Simulation summary

Task: estimate the DD-r2SCANH result for BaSrBi₂S₅ (barium strontium bismuth sulfide) (space group Cm) (+1.2% shear deformation between [100] and [010]).
Answer: calculated smallest direct gap 2.255 eV

Task: estimate the SOGGA result for Li3TaS4 (space group P-43m).
Answer: calculated smallest direct gap 3.471 eV

Q: What does PBEsol give for Ga₄PAs₃ (space group Pm)?
A: The calculated smallest direct gap is 0.689 eV.
In experiments on Ga4PAs3 (alloy, F-43m), the band gap is 1.72 eV (film, photoluminescence).

Task: estimate the HISS result for Cs₂PbF₂At₂ (space group I4/mmm) (at 1.5 GPa).
Answer: calculated smallest direct gap 3.913 eV

Task: estimate the DD-RSH-CAM result for zinc metavanadate (space group C2) (remark: doubtful: this method may have relaxed the cell to another structure than the given one).
Answer: calculated smallest direct gap 5.611 eV
As measured, ZnV2O6 (C2/m) has a smallest direct gap of 2.6 eV (powder, diffuse reflectance).

Task: estimate the HSE06+D3(BJ) result for InGaSSe (space group P3m1).
Answer: calculated smallest direct gap 1.403 eV

Q: What does SOGGA11-X give for Ba3Mg2As4 (space group C2/m)?
A: The calculated smallest direct gap is 1.826 eV.

Task: estimate the HSE06 result for Al₂CF₂ (space group P-3m1).
Answer: calculated smallest direct gap 2.162 eV

Task: estimate the M06-SX result for Cd₂Zn₂Se₃Te (space group R3m).
Answer: calculated smallest direct gap 1.398 eV

Q: What does HSE06+D3 give for antimonselite (antimony selenide) (ε_biax = -2% in the (010) plane)?
A: The calculated smallest direct gap is 1.369 eV and the mean in-plane stress, positive in tension is -0.860 GPa.
Experimentally, unstrained Sb2Se3 (Pnma) has a smallest direct gap of 1.22 eV.

Task: estimate the mTASK result for TaIrGe (space group F-43m) (+2.4% biaxial strain in the (110) plane).
Answer: calculated smallest direct gap 2.024 eV

Task: estimate the HSE06 result for Ce₂N₂Se (space group P-3m1) (-3% equibiaxial strain in (0001), other strain components zero).
Answer: calculated smallest direct gap 2.027 eV, energy relative to the unstrained cell 32.21 meV/atom and mean in-plane stress, positive in tension -10.35 GPa